First-principles data

1. InGaAlP3 (P3m1, no. 156): PET-OMat-S (machine-learned potential) volume 22.6 Å³ per atom
2. Sr5Cd4Al (P4/mmm): SevenNet-l3i5 (machine-learned potential) volume 33.1 Å³ per atom
3. Ga5P2As3 (R3m, no. 160): rev-vdW-DF2 volume 22.5 Å³ per atom
4. YAlN2 (R-3m): GGA-PBEsol volume 11.3 Å³ per atom
5. LaHgAl3 (I4mm, no. 107): GGA-PBE volume 22.1 Å³ per atom
6. GeC3O8 (C2, no. 5): SevenNet-l3i5+D3(BJ) (machine-learned potential) volume 9.2 Å³ per atom
7. LaY2ScO6 (P3m1, no. 156): r²SCAN volume 13.6 Å³ per atom
8. NbC (P-6m2, no. 187): rSCAN volume 11.5 Å³ per atom; vs measured: NbC (Fm-3m): volume = 11.16 Å³/atom (diffraction)
9. TmAg2B2C (I4/mmm, no. 139): SevenNet-l3i5 (machine-learned potential) volume 13.8 Å³ per atom
10. HfV3O8 (Pmm2, no. 25): GGA-PBE volume 12.6 Å³ per atom
11. AlN: r2SCAN+D3(BJ)-ATM volume 10.3 Å³ per atom; vs measured: volume = 10.43 Å³/atom (diffraction)
12. MnFeCoNi5 (Pmm2, no. 25), +1% biaxial strain in the (001) plane: GGA-PBEsol volume 10.8 Å³ per atom